- CdHg3STe3 [R3m]: PBEsol+U+SOC volume 31.7 Å³/atom
- Pt3Ti3GeSi2 [Imm2]: PET-OMat-S (machine-learned potential) volume 17.3 Å³/atom
- NiAs-type IrSn [P63/mmc]: HSE volume 19.2 Å³/atom; vs observed: volume = 19.05 Å³/atom (diffraction)
- fluorite-type In2Au, uniaxial strain ∥ [111]: +1.6%: MS1 volume 23.3 Å³/atom; vs observed: unstrained In2Au (Fm-3m): volume = 22.91 Å³/atom (diffraction)